Simulation summary

1. InB3N2P2 (P21/m): r2SCAN+rVV10 (remark: doubtful: it includes the strain energy of another functional's geometry) formation energy -0.07 eV/atom
2. IrPtAl2 (P4/mmm): GGA-PBEsol density of states within about 0.2 eV of the Fermi level 0.395 states/eV per atom, mean Fermi velocity 5.418 10⁵ m/s, Drude plasma energy (mean over directions) 6.185 eV, Drude plasma energy (in the basal plane) 6.953 eV, Drude plasma energy (along c) 4.252 eV, resistivity times mean free path, ρλ (mean over directions) 10.32 10⁻¹⁶ Ω m²
3. 6H-silicon carbide: PBE+D3(BJ) density 3.239 g/cm³, mean distance to the nearest neighbour 1.882 Å, lattice constant a 3.073 Å, lattice constant c 15.08 Å, shortest distance from Si to another atom 1.881 Å [measured: density 3.2 g/cm³ (α (6H)), a = 3.07 Å (6H, 300 K)]
4. Ti3VC2N2 (R-3m), -0.8% uniaxial deformation along [0001]: GFN1-xTB (tight binding) energy relative to the unstrained cell 0.391 meV/atom, uniaxial stress, positive in tension -2.492 GPa
5. LiIr (P-6m2), +2.25% shear strain between [0001] and [11-20]: revTPSS (remark: doubtful) mean Fermi velocity 4.850 10⁵ m/s
6. H4MgZnO4 (C2/m), +0.75% uniaxial deformation along [010]: PBE+D3(BJ) volume 8.1 Å³/atom
7. lanthanum lutetium oxide (P3m1), +1.5% isotropic strain within the (0001) plane: PW91 energy relative to the unstrained cell 4.979 meV/atom, mean in-plane stress, positive in tension 3.658 GPa
8. full-Heusler Ni2MnSn: PET-OMat-S (machine-learned potential) volume 13.8 Å³/atom [measured: volume 13.91 Å³/atom (diffraction)]
9. WMoS2Se2 (P-6m2): LDA (VWN) electron effective mass 0.49 m_e
10. Mo3Co8Al (R3m): PET-OMat-S (machine-learned potential) formation energy -0.02 eV/atom
11. CsAgF3 (I4/mcm): GGA-PBEsol volume 17.2 Å³/atom [measured: volume 17.94 Å³/atom (diffraction)]
12. ScLu2AlO6 (R3): HSE calculated smallest direct gap 6.466 eV